When Ag6SbAsO8 in P23 is calculated with MACE-MPA-0 (machine-learned potential), the cell volume per atom is 15.7 A^3/atom.
When ordered Ga$_{0.75}$Al$_{0.25}$N in P3m1 is calculated with GGA-PBEsol, the electron effective mass m* is 0.20 m0.
When SnSiGe2 in P3m1 (-1.2% uniaxial strain along [11-20]) is calculated with GFN1-xTB (tight binding), the cell volume per atom is 25.4 A^3/atom.
We ran r2SCAN+rVV10 on YGa$_{2}$N$_{3}$ in P$\bar{3}$m1 (fixed YSc$_{2}$N$_{3}$ cell) and found that its lowest zone-center optical phonon frequency (negative if imaginary) is -253.3 1/cm.
We ran revPBE on IrS$_{2}$ (iridium disulfide) in Pnnm and found that its cell volume per atom is 17.1 A^3/atom. In the lab, IrS2 (Pnma) shows a volume of 16.54 Å³/atom (diffraction).
When TiW in Cmmm ([010] axis strained uniaxially by +3%) is calculated with GGA-PBE, the DOS within ~0.2 eV of E$_{F}$ is 1.365 states/eV per atom, the Fermi-surface average of v$_{F}$ is 3.998 10⁵ m/s and the longitudinal stress in uniaxial tension (+) or compression (−) is 5.735 GPa.
When cubic LaAlO3 in Pm-3m (-2% biaxial strain in the (001) plane) is calculated with optB86b-vdW, the lowest zone-center optical phonon frequency (negative if imaginary) is 160.7 1/cm.
When a two-dimensional crystal of GeBi$_{2}$Se$_{2}$Te$_{2}$ is calculated with r2SCAN meta-GGA, the calculated energy gap is 0.72 eV.
We ran GGA-PBE on CdZnSSe in Cm ((010) plane strained biaxially by -1.5%) and found that its electron effective mass m* is 0.11 m0.
When InGaS$_{3}$ in P6$_{3}$/mmc is calculated with GGA-PBE, the E$_{form}$ is -0.46 eV/atom.
When HfZr4TiN6 in Cm (-2.4% biaxial strain in the (100) plane) is calculated with MACE-MPA-0 (machine-learned potential), the energy relative to the unstrained structure is 20.23 meV/atom and the average in-plane stress (tensile positive) is -12.11 GPa.
When GaB$_{2}$Al$_{3}$P$_{6}$ in P31m is calculated with GGA-PBEsol, the cell volume per atom is 17.1 A^3/atom.
When W$_{2}$Re in Fmmm is calculated with GGA-PBE, the calculated energy gap is 0.00 eV.
We ran revTPSS on PbCdSe2 in R-3m (remark: doubtful: it includes the strain energy of another functional's geometry) and found that its E$_{form}$ is -0.52 eV/atom.
We ran GGA-PBEsol on Au$_{2}$P$_{3}$ in C2/m ([010] axis strained uniaxially by -0.8%) and found that its length of lattice vector a is 5.856 angstrom, its unit-cell edge length b is 14.42 angstrom, its c-axis lattice parameter is 4.701 angstrom, its mass density is 8.633 g/cm³, its mean nearest-neighbor separation is 2.260 angstrom and its shortest Au nearest-neighbour distance is 2.337 angstrom. Experiment gives Au2P3 (C2/m) a = 5.863, b = 14.439, c = 4.674 Å (X-ray diffraction, on the paper's own axes).
When ordered Ge$_{0.75}$Si$_{0.25}$O$_{2}$ in C2 ([100] axis strained uniaxially by +3%) is calculated with GGA-PBE, the longest O–neighbour distance in the first coordination sphere is 1.770 angstrom and the mean lateral strain ε$_{lat}$ is -0.619 %.
When TiNb$_{2}$MoN$_{4}$ in P3m1 ((11$\bar{2}$0) plane strained biaxially by -1%) is calculated with r2SCAN meta-GGA, the out-of-plane strain ε$_{⊥}$ for the (11$\bar{2}$0) orientation is 0.734 %.
When LiLaV$_{2}$O$_{7}$ in I$\bar{4}$m2 ([110] axis strained uniaxially by +3%) is calculated with r2SCAN meta-GGA, the electron effective mass m* is 0.50 m0.
We ran PET-OMat-S (machine-learned potential) on Li$_{2}$FeCoO$_{4}$ in C2/m and found that its B$_{0}$ is 115 GPa.
We ran vdW-DF-cx+U on HfO$_{2}$ (hafnium oxide) in Fm$\bar{3}$m (fixed CeO$_{2}$ cell) and found that its calculated smallest valence-to-conduction band gap at the same k-point is 3.142 eV. Experimentally, unstrained HfO2 (monoclinic, P21/c) has a smallest direct gap of 5.61 eV (powder, 300 K, diffuse reflectance).
When rock-salt indium monotelluride is calculated with r2SCAN meta-GGA (remark: without LO-TO splitting), the highest optical phonon frequency at Γ is 82 1/cm.
We ran PET-MAD-S 1.6 (machine-learned potential) on CaMgBiF in P4/nmm (remark: without LO-TO splitting) and found that its highest optical phonon frequency at Γ is 307 1/cm.
We ran GGA-PBE on gamma-tungsten trioxide (uniaxially strained by -2.4% along [100], zero transverse strain) (remark: doubtful) and found that its reciprocal of the direction-averaged inverse hole effective mass is 2.333 m0.
When LiNiHf2F11 in C2/m is calculated with r2SCAN meta-GGA, the maximum site-projected spin moment is 1.790 μB.
We ran PET-OMat-S (machine-learned potential) on GeSi2N4 in P21/m and found that its cell volume per atom is 11.3 A^3/atom.
When KLiH₂O₂ in Pm (-2% equibiaxial strain in (100)) is calculated with SevenNet-l3i5 (machine-learned potential), the cell volume per atom is 13.0 A^3/atom.
When Co$_{2}$PtCuAl$_{2}$ in P$\bar{4}$m2 is calculated with EAM (force field) (remark: doubtful: it relaxed to a cell whose proportions differ from the given one's by over 8%; without LO-TO splitting), the highest optical phonon frequency at Γ is 366 1/cm.
We ran r2SCAN meta-GGA on CoV$_{2}$RuO$_{6}$ in R3 ((0001) plane strained biaxially by +2%) (remark: doubtful: the run may have ended in a false, metastable or unconverged electronic or spin state) and found that its cell volume per atom is 9.8 A^3/atom.
When ordered Mg$_{0.25}$Zn$_{0.75}$O in Pmm2 ((001) plane strained biaxially by -2%) is calculated with GGA-PBEsol, the longest O–neighbour distance in the first coordination sphere is 1.976 angstrom and the out-of-plane strain ε$_{⊥}$ for the (001) orientation is 3.006 %.
We ran PBE+U on V$_{3}$Fe$_{2}$PbO$_{8}$ in Ama2 and found that its E$_{form}$ is -1.92 eV/atom.
We ran SevenNet-l3i5 (machine-learned potential) on epsilon-Hf$_{3}$N$_{2}$ ((0001) plane strained biaxially by +2%) and found that its energy relative to the unstrained structure is 12.18 meV/atom and its average in-plane stress (tensile positive) is 6.770 GPa.
When MoReS$_{4}$ in C2/m ([001] axis strained uniaxially by -1%) is calculated with r2SCAN+D3(BJ), the longest S–neighbour distance in the first coordination sphere is 2.437 angstrom and the mean lateral strain ε$_{lat}$ is 0.216 %.